Within HSE06, LaPtGe3 (lanthanum platinum germanide) in I4mm (remark: without LO-TO splitting) is found to have a highest optical phonon frequency at Γ of 243 1/cm.

intermetallic Y3Au2Ga in P4/mmm (+1.5% [100] uniaxial strain) was studied in PBEsol (remark: without LO-TO splitting), where its highest optical phonon frequency at Γ equals 168 1/cm.

Within MACE-MPA-0 (machine-learned potential), Ag2Ga2SeSTe2 in C2 (+1% biaxial (001) strain at constant perpendicular cell length) (remark: without LO-TO splitting) is found to have a highest optical phonon frequency at Γ of 273 1/cm.

Within r2SCAN, RhAsTe in Pmn21 (remark: without LO-TO splitting) is found to have a highest optical phonon frequency at Γ of 252 1/cm.

Within PET-OMat-S (machine-learned potential), Co3Ga2B2 in Cmmm (remark: without LO-TO splitting) is found to have a highest optical phonon frequency at Γ of 856 1/cm.

NaScTe2 (sodium scandium telluride) in P63/mmc was studied in r2SCAN (remark: without LO-TO splitting), where its highest optical phonon frequency at Γ equals 256 1/cm.

NaLuO2 in P63/mmc (-2% uniaxial strain along [1-100]) was studied in PBEsol (remark: without LO-TO splitting), where its highest optical phonon frequency at Γ equals 513 1/cm.

Within r2SCAN, RuRhP (ruthenium rhodium phosphide) in F-43m (remark: without LO-TO splitting) is found to have a highest optical phonon frequency at Γ of 339 1/cm.

Within MACE-MPA-0 (machine-learned potential), PbGe2 (lead germanide) in Imm2 (cell parameters taken from SnGe2) (remark: without LO-TO splitting) is found to have a highest optical phonon frequency at Γ of 256 1/cm.

Within PET-OMAD-S (machine-learned potential), W2MoPt in P4/mmm (remark: without LO-TO splitting) is found to have a highest optical phonon frequency at Γ of 213 1/cm.

Within HSE06, Ca3SrNb2O9 (calcium strontium niobium oxide) in P-3m1 (remark: without LO-TO splitting) is found to have a highest optical phonon frequency at Γ of 904 1/cm.

Within r2SCAN, L12 NiAu3 (remark: without LO-TO splitting) is found to have a highest optical phonon frequency at Γ of 167 1/cm.

Sb2Te3 in I41md (cell parameters taken from In2Te3) was studied in PET-OMat-S (machine-learned potential) (remark: without LO-TO splitting), where its highest optical phonon frequency at Γ equals 145 1/cm. Experiment gives unstrained Sb2Te3 (rhombohedral, R-3m) a highest zone-centre phonon of 165 cm⁻¹ (Raman spectroscopy).

AlScIn2N4 (aluminum scandium indium nitride) in Cmmm was studied in PBEsol (remark: without LO-TO splitting), where its highest optical phonon frequency at Γ equals 646 1/cm.

Within PBEsol, Sr2AlNbO6 (strontium aluminum niobium oxide) in I4/m (remark: without LO-TO splitting) is found to have a highest optical phonon frequency at Γ of 835 1/cm.

MgCd5S3Se3 in P3m1 was studied in PBEsol (remark: without LO-TO splitting), where its highest optical phonon frequency at Γ equals 314 1/cm.

Within PET-MAD-S 1.6 (machine-learned potential), CaCuO2 (calcium copper oxide) in P4/mmm (remark: without LO-TO splitting) is found to have a highest optical phonon frequency at Γ of 594 1/cm. In the lab, CaCuO2 (infinite-layer, P4/mmm) shows a highest zone-centre phonon of 573 cm⁻¹ (film, 300 K, infrared reflectivity).

intermetallic AgAuSn8 in C222 (+2% (100) biaxial strain) was studied in PBEsol (remark: without LO-TO splitting), where its highest optical phonon frequency at Γ equals 140 1/cm.

SnPbGe2 in Pmc21 (-1.6% biaxial strain in the (001) plane) was studied in PBEsol (remark: without LO-TO splitting), where its highest optical phonon frequency at Γ equals 228 1/cm.

intermetallic Sr2PdPt in R3m was studied in HSE06 (remark: without LO-TO splitting), where its highest optical phonon frequency at Γ equals 178 1/cm.

Within PBEsol, Zr3Pd4As4 (zirconium palladium arsenide) in I-42m (remark: without LO-TO splitting) is found to have a highest optical phonon frequency at Γ of 243 1/cm.

Within r2SCAN, intermetallic MnFeNiGa in F-43m (2.5 GPa) (remark: without LO-TO splitting) is found to have a highest optical phonon frequency at Γ of 277 1/cm.

intermetallic TaNi5 in P-62m (-3% [0001] uniaxial strain) was studied in r2SCAN (remark: without LO-TO splitting), where its highest optical phonon frequency at Γ equals 327 1/cm.

intermetallic NiAuBi2 in P-3m1 (cell parameters taken from NiAuSn2) was studied in PET-OMat-S (machine-learned potential) (remark: without LO-TO splitting), where its highest optical phonon frequency at Γ equals 235 1/cm.

Within HSE06, Gd2Si2O7 in C2/m (+0.75% (100) biaxial strain) (remark: without LO-TO splitting) is found to have a highest optical phonon frequency at Γ of 1074 1/cm.

Within PBEsol, intermetallic Pd2Cd3 in P-3m1 (remark: without LO-TO splitting) is found to have a highest optical phonon frequency at Γ of 185 1/cm.

Within PET-OMAD-S (machine-learned potential), chalcopyrite BeSiN2 (remark: without LO-TO splitting) is found to have a highest optical phonon frequency at Γ of 876 1/cm.

Within r²SCAN+D3(BJ), Sb2S3 in Pmn21 (remark: without LO-TO splitting) is found to have a highest optical phonon frequency at Γ of 337 1/cm.

intermetallic Co2ZnSn in Fm-3m (+2.4% biaxial (110) strain at constant perpendicular cell length) was studied in PET-OMat-S (machine-learned potential) (remark: without LO-TO splitting), where its highest optical phonon frequency at Γ equals 203 1/cm.

ordered Mg0.5Hg0.5S in P3m1 (+2.25% [1-100] uniaxial strain) was studied in PET-OMAD-S (machine-learned potential) (remark: without LO-TO splitting), where its highest optical phonon frequency at Γ equals 344 1/cm.

Within MACE-MPA-0 (machine-learned potential), intermetallic Ag6Zn in C2/m (remark: without LO-TO splitting) is found to have a highest optical phonon frequency at Γ of 142 1/cm.

In3Ga2P3Sb2 in R3m was studied in r2SCAN (remark: without LO-TO splitting), where its highest optical phonon frequency at Γ equals 354 1/cm.